Calculated properties

Task: estimate the r²SCAN result for HfNb2N3 (P-3m1, no. 164).
Answer: density of states within about 0.2 eV of the Fermi energy 0.408 states/eV per atom

Task: estimate the PBE result for Na2CO3 (C2/m) (+2.4% biaxial strain in the (001) plane, other dimensions held).
Answer: mean nearest-neighbour distance 1.706 Å, shortest Na nearest-neighbour distance 2.386 Å and first-shell Na bond distance (max.) 2.786 Å

Task: estimate the PBE result for Si3Ge2Sn (P3m1) (-1.2% biaxial strain in the (10-10) plane).
Answer: calculated band gap Eg 0.00 eV

Task: estimate the LDA result for wurtzite Si0.5Ge0.5.
Answer: longitudinal sound velocity vl (polycrystalline) 6.390 km s⁻¹, transverse elastic wave velocity in the polycrystal 3.811 km s⁻¹ and Debye temperature from elastic wave velocities 455.8 K

Q: What does PBE+D3(BJ) give for CoSnH3 (Cmcm, no. 63) (+3% strain along the [001] axis, no transverse cell relaxation)?
A: The calculated band gap Eg is 0.00 eV.

Q: What does PBE give for a two-dimensional crystal of TaTe2?
A: The a-axis lattice constant is 3.691 Å, the mean nearest-neighbour distance is 2.807 Å and the vertical distance between the top and bottom atoms is 3.652 Å.

Q: What does SCAN give for ordered GaP0.8As0.2 (Imm2, no. 44)?
A: The calculated band gap Eg is 1.53 eV.
In the lab, GaP0.8As0.2 (alloy, F-43m) shows a band gap of 2.06 eV (polycrystal, indirect, photovoltaic and luminescence).

Q: What does r²SCAN give for WSiC2 (P3m1)?
A: The density of states within about 0.2 eV of the Fermi energy is 0.348 states/eV per atom.

Task: estimate the mBJ result for In2Si2O7 (C2/m, no. 12) (+2% isotropic strain within the (001) plane).
Answer: electron band mass 0.44 m_0

Task: estimate the PBEsol result for antiperovskite Sc3InN (Pm-3m, no. 221).
Answer: atomic volume 17.3 Å³ per atom
When it is measured, the volume is 17.60 Å³/atom (diffraction).

Task: estimate the PBEsol result for TiSi3O8 (P2/m, no. 10).
Answer: atomic volume 8.5 Å³ per atom

Task: estimate the GFN1-xTB (tight binding) result for PbSi5N8 (R-3m, no. 166).
Answer: electron band mass 0.29 m_0

Q: What does optB86b-vdW give for VSnSe4 (P2/m, no. 10) (remark: doubtful: it includes the strain energy of another functional's geometry)?
A: The formation energy per atom is -0.47 eV atom⁻¹.

Task: estimate the PBEsol result for ScAlP2 (P3m1, no. 156).
Answer: crystallographic density Dx 2.428 g/cm³, mean nearest-neighbour distance 2.411 Å, a-axis lattice constant 4.000 Å, lattice parameter c 6.606 Å and average distance from the Sc site to its 4 nearest neighbors 2.514 Å

Q: What does PET-OMat-S (machine-learned potential) give for a sheet of GeSe (+3% biaxial strain in its plane) (remark: doubtful: it relaxed to a cell whose proportions differ from the given one's by over 8%)?
A: The elastic strain energy is 10.51 meV per atom and the mean in-plane 2D stress (positive = tensile) is 1.188 N/m.

Task: estimate the RPBE result for RuPtPdNi (Pmmm, no. 47) (using the FePtPdNi cell parameters).
Answer: density of states within about 0.2 eV of the Fermi energy 1.504 states/eV per atom, average Fermi velocity 3.008 10⁵ m/s and largest on-site spin moment 0.000 μ_B